Simulation summary

AlB5N6 [Amm2], at p = 1 GPa; GFN1-xTB (tight binding) (remark: doubtful); m_h* (harmonic average over directions): 1.801 m_0
ordered InP0.4As0.4Sb0.2 [I-4m2]; PW91; computed band gap: 0.00 eV
LiGaSSe [I212121]; PBE; computed band gap: 2.41 eV
rhombohedral AlLaO3, at p = 12 GPa; PBEsol; computed E_g^dir: 3.836 eV [measured: AlLaO3 (rhombohedral perovskite, R-3c) at ambient pressure: band gap = 5.5 eV (single crystal, 300 K, VUV optical absorption)]
O6Se2Ti [P21/c], (100) in-plane biaxial strain of +3%; HSE03; computed E_g^dir: 3.864 eV
Hf3TiS8 [P2/m], on the lattice of Hf3ZrS8; PBE+D3(BJ); m_h* (harmonic average over directions): 0.691 m_0
RuIn3 [P42/mnm], -1.5% uniaxial strain along [001]; r2SCAN; ⟨ε_⊥⟩: 0.466 %
Fe3NiPdPt [P3m1], in the unit cell of Fe3CoPtNi; LDA; mean NN distance: 2.341 Å; average of the 11 shortest interatomic distances from the Pd site: 2.514 Å
GaSeTeTl [Ima2]; PBEsol; cell volume per atom: 27.5 Å3/atom
ordered CdSe0.5Te0.5 [Pmmn]; r2SCAN+rVV10; theoretical density: 7.045 g/cm³; mean NN distance: 2.822 Å; lattice constant a: 4.154 Å; lattice constant b: 4.163 Å; unit-cell edge length c: 11.76 Å; average of the 3 shortest interatomic distances from the Cd site: 2.892 Å
AlTaO4 [Cmc21], +3% uniaxial strain along [001]; PBE (remark: doubtful); conduction-band effective mass: 2.29 m_0
ζ-Mn2N; PBEsol; magnetic moment per atom: 1.34 μB per atom